Computed values

| compound | symmetry | functional | remark | result | experimental value |
|---|---|---|---|---|---|
| PdNiCuAg | #8 | SevenNet-l3i5 (machine-learned potential) | without LO-TO splitting | highest-frequency Γ mode without LO–TO splitting 233 cm⁻¹ | - |
| hexagonal InN | - | PBE+D3 | without LO-TO splitting | highest-frequency Γ mode without LO–TO splitting 558 cm⁻¹ | InN (F-43m): highest zone-centre phonon 457 cm⁻¹ (film, Raman scattering) |
| In3GaP4 | #215 | PW91 | - | V/N 24.9 Å^3/atom | - |
| MgZnZr2O6 | #146 | mBJ | - | m_e* 1.64 m₀ | - |